Calculated properties

tetragonal Ba₂VO₄ (space group I4/mmm), +2% biaxial strain in the (100) plane by GGA-PBEsol -> V/N 14.8 Å^3/atom
In4AlAsP4 (space group R3m) by GGA-PBEsol -> polycrystalline transverse sound velocity 2.680 km/s, Debye temperature (elastic) 305.0 K
cubic NbWCr₂ (space group Fm3̄m), on the lattice of VWCr2 by r²SCAN -> calculated E_gap 0.00 eV
rock-salt YN by M08-HX -> calculated direct gap Eg,dir 3.932 eV; vs experiment: smallest direct gap = 1.45 eV (powder, optical absorption edge)
TiSnPtS6 (space group R3), at 8 GPa by rVV10 -> V/N 18.5 Å^3/atom
trigonal GaAlN₂ (space group P3m1) by rSCAN -> V/N 10.9 Å^3/atom
tetragonal ZnGa₂Se₄ (space group P4̄2m) by TM -> V/N 23.4 Å^3/atom
BeZn3S2Se2 (space group Cmm2) by PET-OMat-S (machine-learned potential) -> formation energy -0.78 eV per atom
HfZr2Se6 (space group R-3) by r2SCAN+D3(BJ) -> formation energy -1.57 eV per atom
cubic LiHfIrSn (space group F4̄3m) by AM05 (remark: without LO-TO splitting) -> highest-frequency Γ mode without LO–TO splitting 396 cm-1
monoclinic In₃Al₂SbSe₆ (space group C2/m) by HSE -> calculated E_gap 0.26 eV
orthorhombic K₄SiGeP₄ (space group I222) by SCAN+rVV10 -> direction-averaged hole mass mh (harmonic mean) 1.032 m₀
tetragonal CsRbGa₂O₄ (space group I4̄) by DFT-LDA -> direction-averaged hole mass mh (harmonic mean) 2.038 m₀
Mg5HgO6 (space group P4/mmm) by MACE-MPA-0 (machine-learned potential) -> elastic constant C44 68.47 GPa, νH 0.259, vL (polycrystal) 6.271 km/s, polycrystalline transverse sound velocity 3.574 km/s, Debye temperature (elastic) 533.9 K
Ta4Zr2C3 (space group P31m) by HSE -> lowest zone-centre optic mode frequency (negative when imaginary) 116.2 cm-1
orthorhombic WVC₂ (space group Pmm2) by GGA-PBEsol (remark: without LO-TO splitting) -> highest-frequency Γ mode without LO–TO splitting 650 cm-1